Simulation summary

[r²SCAN] Rb2NaGdF6 [Fm-3m, #225]: formation energy = -3.53 eV per atom
[r²SCAN] Mg2GaAl9 [P4/mmm, #123]: formation energy = 0.03 eV per atom
[r²SCAN] Hf2Pt2GaSb [I-42d, #122]: formation energy = -1.08 eV per atom
[r²SCAN] HfMnRhIr [F-43m, #216]: formation energy = -0.83 eV per atom
[r²SCAN] Na4LiCl5 [C2/m, #12]: formation energy = -2.08 eV per atom
[r2SCAN+rVV10] C10H6Br2O [P2_12_12_1, #19]: formation energy = -0.07 eV per atom
[r2SCAN+rVV10] PtC10N2H8Cl4 [P-1, #2]: formation energy = -0.15 eV per atom
[r²SCAN] YTiFe11C [Imm2, #44]: formation energy = -0.06 eV per atom
[r²SCAN] Au2Sn2Bi [P4/mbm, #127]: formation energy = 0.05 eV per atom
[r2SCAN+U] SrCu4TiO(PO4)4 [P42_12, #90]: formation energy = -2.27 eV per atom
[r²SCAN] NiTiVS4 [Cm, #8]: formation energy = -1.19 eV per atom
[r²SCAN] TiVMoZn [P4mm, #99]: formation energy = -0.14 eV per atom
[r²SCAN] Sc4CoRh2Au [R-3m, #166]: formation energy = -0.78 eV per atom
[r²SCAN] SrZn5 [Cmcm, #63]: formation energy = -0.26 eV per atom
[r²SCAN] Nb2RuAu [P4/mmm, #123]: formation energy = -0.18 eV per atom
[r²SCAN] Sr2Pd6BiP [Pmmn]: formation energy = -0.68 eV per atom
[r2SCAN+rVV10] CsAgZrS3 [P21/m]: formation energy = -1.41 eV per atom
[r2SCAN+rVV10] (NH4)4(HTeOF3)(HTeSO5F3)(SO4) [P1, #1]: formation energy = -1.19 eV per atom
[r²SCAN] cubic BaTiO3 [Pm-3m, #221]: formation energy = -3.40 eV per atom [observed: BaTiO3 (P4mm): formation enthalpy = -1660 kJ/mol (298 K, Barin's thermochemical tables)]
[r²SCAN] NaCrSnS4 [Pm]: formation energy = -0.95 eV per atom
[r²SCAN] TiCoAl [Pnma, #62]: formation energy = -0.42 eV per atom
[r²SCAN] Ra3Ir(CN)3 [P6_3/m, #176]: formation energy = -0.68 eV per atom
[r²SCAN] NiAu3Sn6 [P2_1/c, #14]: formation energy = -0.07 eV per atom
[r²SCAN] CaSc2Au4Al [R-3m]: formation energy = -0.76 eV per atom